We ran PBEsol on monoclinic Ge7Si2C3 (Cm) and found that its mean atomic volume is 16 Å³ per atom.
When orthorhombic Hg2SnSiP4 (Aem2) is calculated with r²SCAN, the mean atomic volume is 23 Å³ per atom.
When monoclinic Cd3Sn2Se2Te3 (C2/m) is calculated with LDA, the mean atomic volume is 26 Å³ per atom.
We ran PBEsol on rhombohedral perovskite LaNiO3 and found that its mean atomic volume is 11 Å³ per atom. Measurements on it find a volume of 11.25 Å³/atom (diffraction).